In experiments on MgGeN2 (Pna21), the band gap is 4.28 eV (film, optical transmittance). At the HSE06 level, tetragonal MgGeN<sub>2</sub> in #122 (external pressure of 6 GPa) shows a calculated minimum direct energy gap of 4.236 eV.